First-principles data

| Formula | Symmetry | Case | Method | Calculated energy band gap [eV] | experiment |
|---|---|---|---|---|---|
| Ga3As2Sb | I-4m2 | - | PBE0 | 1.48 | - |
| NaBrF | I4/mmm, #139 | - | B3LYP | 2.48 | - |
| Bi4AsTe4Cl | C2/m, #12 | -3% biaxial strain parallel to (100) | optB88-vdW | 0.00 | - |
| CdMgBr2I2 | Pmm2 | +1.2% shear strain between [010] and [001] | PBE+D3(BJ) | 2.27 | - |
| Sr2MgWO6 | Fm-3m | - | PBE | 2.96 | Sr2MgWO6 (I4/m): optical gap = 3.6 eV (at room temperature, from the onset of optical absorption) |
| cubic CaZrO3 | Pm-3m | on the lattice of SrZrO3 | TPSS | 3.39 | - |
| BaSrTi2O6 (BST50) | P4/mmm, #123 | - | GW (G0W0 from PBE) | 3.11 | Ba0.5Sr0.5TiO3 (alloy, Pm-3m): optical gap = 3.2 eV (film, spin-coated at 8000 rpm on Si, annealed at 850 C, Tauc plot from reflectance) |
| Ga2B3N3P2 | Cm, #8 | pressure: 5 GPa | PBEsol | 0.96 | - |